Calculated properties

## tungsten hemiboride (I4/mcm, no. 140)
GGA-PBE results
heat of formation: -0.26 eV atom⁻¹
lab value: formation enthalpy = -65.3 kJ/mol (tetragonal C16 CuAl2-type, 298 K)

## HfFe2Si2 (I4/mmm), no spin
r2SCAN meta-GGA results
bulk modulus K: 205 GPa

## Rb2NaLaSb2 (Ibam)
r2SCAN meta-GGA results
average volume per atom: 42.5 Å3/atom

## NiCuKF6 (F-43m, no. 216)
r2SCAN meta-GGA results
heat of formation: -2.23 eV atom⁻¹

## Tl4CdF6 (R-3)
HSEsol results
net spin moment: 0.00 Bohr magnetons per atom

## CdMg4S5 (P3m1, no. 156)
HSEsol results
computed bandgap: 2.64 eV

## Mg3Gd (Fm-3m, no. 225)
r2SCAN meta-GGA results
bulk modulus K: 41 GPa

## potassium difluorophosphate (Pnma, no. 62)
r²SCAN+rVV10 results
average volume per atom: 14.7 Å3/atom
lab value: volume = 15.87 Å³/atom (diffraction)

## RbAuBr3Cl (Pc)
r²SCAN+rVV10 results
heat of formation: -0.94 eV atom⁻¹

## HfCdCu2Te4 (P-42m, no. 111)
HSEsol results
heat of formation: -0.38 eV atom⁻¹

## PbNa2Ge2O7 (C2/c, no. 15)
r2SCAN meta-GGA results
heat of formation: -1.67 eV atom⁻¹

## NiLuC (P42/mmc, no. 131)
r2SCAN meta-GGA results
average volume per atom: 14.1 Å3/atom

## WCu2O4 (Imm2, no. 44)
HSE06 hybrid DFT results
heat of formation: -1.28 eV atom⁻¹

## 2H-LaBr2 (P63/mmc), compare: mixture
GGA-PBEsol results
V0 (PBEsol): 34.08 Å3/atom
E_f (PBEsol): -1.788 eV atom⁻¹
maximum atomic moment m_max at the PBEsol level: 0.34 μB
lab value: volume = 33.71 Å³/atom (diffraction)

## lithium beryllium silicate (I-42m, no. 121)
HSE06 hybrid DFT results
computed bandgap: 7.34 eV

## LaRb3Br6 (R-3c, no. 167)
GGA-PBE results
net spin moment: 0.00 Bohr magnetons per atom

## NiSrC2 (Amm2, no. 38)
r2SCAN meta-GGA results
heat of formation: -0.19 eV atom⁻¹

## Cs2AgSbF6 (Fm-3m)
r2SCAN meta-GGA results
heat of formation: -2.42 eV atom⁻¹

## Hg3Te2Se (C2, no. 5)
r2SCAN meta-GGA results
net spin moment: 0.00 Bohr magnetons per atom

## NaBiHf2O6 (Pmc21)
DD-RSH-CAM with spin-orbit coupling results
computed bandgap: 5.14 eV

## MnCa2TeO6 (R-3, no. 148)
r²SCAN+U results
computed minimum direct band gap: 2.03 eV

## FeSr2H6 (Fm-3m, no. 225)
GGA-PBE results
average volume per atom: 11.4 Å3/atom

## chromium thiochloride (Pmmn, no. 59)
r²SCAN+rVV10 results
heat of formation: -1.30 eV atom⁻¹

## IrZnLa2O6 (P21/c, no. 14)
r2SCAN meta-GGA results
heat of formation: -2.48 eV atom⁻¹

## MnKH3 (Pm-3m, no. 221)
r2SCAN meta-GGA results
maximum magnetic moment on an individual atom: 3.75 μB
magnetic polarization J: 0.00 T
energy change from FM to the most stable non-FM ordering: -130 meV per magnetic atom

## EuIrAl3 (I4mm)
r2SCAN meta-GGA results
shear modulus: 37 GPa
E-modulus: 98 GPa

## ZnTl2Br4 (P212121, no. 19)
r²SCAN+rVV10 results
computed bandgap: 3.97 eV

## FeVF8 (C2/m)
r²SCAN+U results
net spin moment: 0.00 Bohr magnetons per atom

## PdLi2O2 (I4/mmm, no. 139)
r2SCAN meta-GGA results
theoretical density: 5.21 g/cc
signed distance to the hull of all other phases (positive above): 167 meV per atom
crystal binding energy relative to isolated atoms: 3.92 eV atom⁻¹
total density of states (TDOS) at EF: 0.40 per eV per atom
lab value: PdLi2O2 (Li2CuO2 type, Immm): density = 4.85 g/cm³ (single crystal, X-ray density, single-crystal X-ray diffraction)

## PbTl4Se4 (P21/c, no. 14)
r²SCAN+rVV10 results
bulk modulus K: 26 GPa

## InCdAcO4 (Pca21, no. 29)
r2SCAN meta-GGA results
theoretical density: 8.32 g/cc
signed distance to the hull of all other phases (positive above): 81 meV per atom
crystal binding energy relative to isolated atoms: 4.89 eV atom⁻¹

## CoLiSbO4 (Imma, no. 74)
r²SCAN+U results
heat of formation: -1.71 eV atom⁻¹